## Ni-Fe compound NiFe (space group No. 129), (100)-oriented surface, 4.9 Å thick layer
r²SCAN results
density of states within about 0.2 eV of the Fermi level: 0.952 states/eV per atom
spin polarisation near the Fermi level: -67.87 %
largest spin moment on one atom: 3.057 μB

## hafnium zirconium tantalum nitride (Hf3Zr4TaN8) (space group No. 156)
r²SCAN results
density of states within about 0.4 eV of the Fermi level: 0.263 states/eV per atom

## V-Mo compound VMo3 (space group No. 225)
LDA results
calculated band gap: 0.00 eV

## Si5C (space group P2/m), neutral Si vacancy (site 5 of 5), 48-atom cell
GGA-PBEsol results
density of states within about 0.4 eV of the Fermi level: 0.155 states/eV per atom

## FeRuZn6 (space group Cmcm)
GAM results
remark: not the ground state
magnetic moment: 0.27 μB per atom

## PuOF (space group P4/nmm), (100) surface, 7.8 Å film
r²SCAN results
largest spin moment on one atom: 5.002 μB

## zirconium aluminum antimonide (Zr5AlSb3) (space group No. 193), Zr_Al^{0}, supercell size: 36 atoms
r²SCAN+SOC results
density of states within about 0.4 eV of the Fermi level: 0.519 states/eV per atom

## Na2TaVSe4 (space group P-6m2), (11-20) surface, 8.6 Å film
r²SCAN results
surface energy: 0.65 J/m²

## strontium manganese fluoride (SrMnF6) (space group No. 166), (11-20)-oriented surface, 7.1 Å thick layer
r²SCAN+rVV10 results
magnetic moment: 0.38 μB per atom

## Ta-Ag-Pt compound TaAg6Pt2 (space group No. 71)
GGA-PBEsol results
calculated band gap: 0.00 eV

## Cu2Al (space group Cmcm), (001) surface, 8.5 Å film
GGA-PBEsol results
surface energy: 1.36 J/m²

## GdO2 (space group C2/m)
GGA-PBEsol results
lattice constant a: 6.545 Å
lattice constant b: 3.877 Å
lattice constant c: 6.277 Å

## Sc-Zn-Ga compound Sc3Zn2Ga (space group No. 123), H_i^{0}, 24-atom cell, chemical potentials of the pure elements
r²SCAN results
formation energy: -0.21 eV

## silicon(IV) selenide (space group No. 14)
rev-vdW-DF2 results
formation energy: -0.39 eV per atom
lab value: SiSe2 (Ibam): formation enthalpy = -180 kJ/mol (298 K, thermochemical tables)

## chromium titanium hafnium nitride (Cr2TiHf2N5) (space group No. 44)
GGA-PBEsol results
density of states within about 0.4 eV of the Fermi level: 0.366 states/eV per atom
spin polarisation near the Fermi level: -21.28 %
largest spin moment on one atom: 2.065 μB

## Na2SnICl3 (space group No. 38)
GGA-PBEsol results
remark: doubtful
mean electronic relative permittivity: 3.865
long-wavelength refractive index (mean over directions): 1.966